Computed values

Task: estimate the PBE+D3 result for a neutral missing tellurium atom (VTe) (site 6 of 6) in a sheet of BiSb3Te6 (supercell size: 20 atoms).
Answer: theoretical gap between filled and empty levels 0.302 eV

Task: estimate the DFT-r2SCAN result for cesium lead iodide dibromide (P4/mmm, no. 123).
Answer: volume 45.0 Å³/atom

Task: estimate the PET-OMAD-S+D3(BJ) (machine-learned potential) result for AlIn2GaTeSe3 (Cm).
Answer: bulk modulus 35 GPa

Task: estimate the DFT-PBEsol result for the (110) face of IrCoAl2 (Fm-3m, no. 225) (film 12.4 angstroms in thickness).
Answer: mean distance to the nearest neighbour 2.481 Å, distance between the film's outermost nuclei 10.54 Å and shortest distance between two atoms 2.415 Å

Q: What does DFT (LDA) give for a neutral missing germanium atom (VGe) (site 3 of 7) in ordered Si0.125Ge0.875 (P3m1, no. 156) (Si-rich case, periodic cell with 72 atoms) (remark: doubtful: it includes the strain energy of another functional's geometry)?
A: The formation energy is 2.75 eV.

Task: estimate the PBE+D3(BJ) result for gallium on the niobium site (GaNb) in NbWS3Te (P3m1, no. 156) (site fraction 1/4).
Answer: lattice constant a 3.249 Å, lattice constant c 12.96 Å, mean distance from the doped site to its 3 nearest neighbours 2.287 Å and change in volume per atom 2.597 %

Task: estimate the DFT-PBEsol result for the (311) surface of Na2Te (Fm-3m) (8.7 Å film).
Answer: theoretical band gap 1.35 eV

Task: estimate the DFT-PBE result for the (11-20) face of ordered Mg0.5Zn0.5O (R3m, no. 160) (film 6.5 angstroms in thickness).
Answer: theoretical band gap 1.93 eV
Experiment gives Mg0.5Zn0.5O (alloy, P63mc) a band gap of 4.5 eV (film).

Q: What does MACE-MPA-0 (machine-learned potential) give for Ta substituting for W in NbWSe3Te (P3m1) (1 in 4) (remark: doubtful: it includes the strain energy of another functional's geometry)?
A: The substitution energy is -0.94 eV.

Task: estimate the DFT-PBEsol result for the (0001) face of Au2InGa2 (P6_3/mmc, no. 194) (film 19.3 angstroms in thickness).
Answer: surface energy 0.84 J/m2

Q: What does DFT-PBEsol give for a two-dimensional structure of MoReS4 (Cm, no. 8) (thickness of 2 layers)?
A: The theoretical band gap is 0.00 eV.

Task: estimate the DFT-r2SCAN result for a neutral phosphorus antisite on the arsenic site (PAs) in CuPt-ordered GaP0.5As0.5 (R3m, no. 160) (28-atom cell, chemical potentials of the pure elements) (remark: doubtful: it includes the strain energy of another functional's geometry).
Answer: formation energy -0.06 eV